DFT results

PBEsol run on orthorhombic O3RuY (Pnma, orthorhombic) finished: calculated band gap = 0.00 eV [measured: band gap = 0.07 eV (temperature dependence of resistivity)]
LDA run on monoclinic H3LiO2 (C2/m, monoclinic) finished: calculated band gap = 4.81 eV